First-principles data

According to PBE, orthorhombic ruthenium zinc boride (RuZnB4) (No. 25) has a lattice constant a of 2.844 Å, a lattice constant b of 4.768 Å, a lattice constant c of 4.072 Å, a density of 6.306 g/cm³, a mean distance to the nearest neighbour of 1.896 Å and a shortest distance between two atoms of 1.726 Å.
At the PBE level, a neutral Mo vacancy (next to 3 Se and 3 Te) in Mo2SeTe3 (P3m1) (24-atom cell) shows a calculated gap between filled and empty levels of 0.000 eV.
According to PBE, a neutral Pb monovacancy in monoclinic MgPb2S2Se (No. 12) (30-atom supercell, referenced to the pure elements) has a formation energy of 1.9 eV.
According to r2SCAN, a neutral native C interstitial in monoclinic SnSi5C6 (No. 5) (36 atoms per supercell) has a net spin moment of the cell of 2 μB and a largest spin moment on one atom of 0.427 μB.
At the MACE-MPA-0 (machine-learned potential) level, a N atom occupying an O lattice site (next to 2 Ta) in monoclinic tantalum niobium oxide (TaNbO5) (No. 6) (1 in every 20 substituted) (remark: doubtful) shows a substitution energy of 4.8 eV.
At the EAM (force field) level, orthorhombic intermetallic Co3NiCu (No. 44) shows a bulk modulus of 167 GPa.
At the r2SCAN level, a Na atom occupying a K lattice site in perovskite potassium magnesium fluoride (1 in every 7 substituted) shows a lattice constant a of 3.958 Å, a mean distance from the doped site to its 12 nearest neighbours of 2.768 Å and a change in volume per atom of -1.005 %.
In the lab, HfO2 (P21/c) shows a volume of 11.53 Å³/atom (diffraction). According to PET-OMAD-S+D3(BJ) (machine-learned potential), trigonal hafnium oxide (No. 164) has a volume of 13 Å³/atom.